formula, space group, system, functional, remark, result, measured
Pb5S2I6, "C2/m, No. 12", -, r2SCAN, -, formation energy per atom -0.74 eV atom⁻¹, -
monoclinic B2S3, P21/c, -, "PET-OMat (a learned potential that was trained on PBE), at its own relaxed structure and not DFT's", -, cell volume per atom 27.6 A^3/atom, volume = 20.04 Å³/atom (diffraction)
TmFeO3, "Pnma, No. 62", -, BLYP, -, unit cell dimension a 5.652 Å; b-axis lattice constant 7.724 Å; cell parameter along the c axis 5.276 Å, "a = 5.576, b = 7.584, c = 5.251 Å (diffraction, on the paper's own axes)"
Fe7C3, Pnma, -, vdW-DF2, -, cell volume per atom 9.8 A^3/atom, volume = 9.31 Å³/atom (diffraction)
CeB6, Pm-3m, -, revPBE, -, longitudinal sound speed 8.13 km s⁻¹; v_T 4.91 km s⁻¹; Debye temperature θ_D 718 K, Debye temperature = 747 K
CoCO3, "R-3c, No. 167", -, BEEF-vdW, -, formation energy per atom -1.13 eV atom⁻¹, formation enthalpy = -713 kJ/mol (298 K)
rock-salt RbCl, "Fm-3m, No. 225", -, rVV10, -, ω_TO(Γ) 128 cm^-1, zone-centre TO phonon = 116 cm⁻¹ (infrared reflectivity oscillator fit)
Cs2ZnGe3Se8, P212121, -, AM05, it relaxed far from the starting structure, cell volume per atom 33.3 A^3/atom, "volume = 30.14 Å³/atom (293 K, diffraction)"
Ni2NbAl, Fm-3m, -, rev-vdW-DF2, -, unit cell dimension a 5.964 Å, a = 5.97 Å
beta-LiGaO2, -, r²SCAN-relaxed geometry, r2SCAN0, -, "theoretical smallest direct band-gap energy E_g,dir 6.19 eV", band gap = 5.6 eV (orthorhombic)
alpha-CuInSe2, -, -, optB88-vdW, -, cell volume per atom 25.4 A^3/atom, volume = 24.26 Å³/atom (diffraction)
GaMo4S8, "F-43m, No. 216", -, r2SCAN+D4, -, spin contribution to the Mo magnetic moment 0.18 Bohr magnetons, -